DFT results

compound & space group & system & experiment & method & remark & result \\
\hline
YbBr2 (ytterbium(II) bromide) & Pbcn, #60 & - & YbBr2 (Pnnm): volume 33.46 Å³/atom (diffraction) & DFT-r2SCAN & - & volume 33 Å³ per atom \\
Pb5Zr3Ti2O15 & Cm & (40-1) surface & - & DFT-r2SCAN & may be polar & specific surface energy 1.1 J/m² \\